DFT results

Compound & Space group & Case & Theory & Remark & Result & experimental value \\
\hline
TiV2NiSi2 & R-3m & - & r2SCAN & doubtful: the average over energy may be far from the value at the Fermi level itself, and can even change the other way & density of electronic states g(E) within roughly 0.2 eV on either side of the Fermi level 0.812 states/eV per atom & - \\
orthorhombic CsPbBr3 & Pnma & -1.5% biaxial strain in the (010) plane, other dimensions held & r2SCAN+rVV10 & - & average electron effective mass 0.70 mₑ & - \\
NbReS4 & R3m & - & rev-vdW-DF2 & - & formation energy from the elements -0.8 eV/atom & - \\
Ni2Cu4Pd & P-1 & - & HSE06 & without LO-TO splitting & ω_max(Γ) 240 cm-1 & - \\
Ni2Sc7Te2 & Imm2 & +1.5% uniaxial strain along [100] & r2SCAN & - & a 3.726 Å; b-axis lattice constant 14.29 Å; c 8.950 Å; ρ 4.790 g/cm³; average nearest-neighbour interatomic distance 2.721 Å; distance from nickel to the closest atom in its first coordination shell 2.597 Å & - \\
Co7Mo6 & R-3m & - & PBEsol & - & density of electronic states g(E) within roughly 0.4 eV on either side of the Fermi level 1.173 states/eV per atom; spin polarization near the Fermi level -5.29 %; max. atomic spin moment m_s 1.022 μB & - \\
Mn3ZnGe2 & P6/mmm & - & r2SCAN & - & magnetic moment 1.4 μB/atom & - \\
layered perovskite Sr2MoO4 & I4/mmm & +2% uniaxial strain along [001] & LDA & - & calculated energy band gap 0.0 eV & unstrained Sr2MoO4 (I4/mmm): band gap 0 eV (a metal, no gap) \\
Al2Cd2SiGeO8F2 & C2 & - & SevenNet-0+D3(BJ) (machine-learned potential) & - & bulk modulus B 125 GPa & - \\
HgCN2 & P21/c & at 8 GPa & optB88-vdW & - & reciprocal of the direction-averaged inverse hole effective mass 1.896 mₑ & - \\
AgCaTeBr & R-3m & - & PET-MAD-S 1.6+D3(BJ) (machine-learned potential) & without LO-TO splitting & ω_max(Γ) 219 cm-1 & - \\
Ag8Ta & I4/mmm & -0.8% biaxial strain in the (001) plane & HSE06 & - & density of electronic states g(E) within roughly 0.2 eV on either side of the Fermi level 0.480 states/eV per atom & - \\
Hg3Pt2Se2Te3 & C2/m & - & r2SCAN & - & formation energy from the elements -0.2 eV/atom & - \\
Zn2MnCdBaAs2O2 & I4mm & on the lattice of BaSrMnZn2As2O2 & HSE06 & doubtful: the k-mesh, or the interpolation on it, may be too coarse & magnetic moment 0.5 μB/atom & - \\
CaSr2NAs & P4/mmm & - & HSE06 & - & calculated energy band gap 0.9 eV & - \\
CePd2Zn3 & P6/mmm & on the lattice of CeFe2Zn3 & LDA & - & magnetic moment 0.0 μB/atom & - \\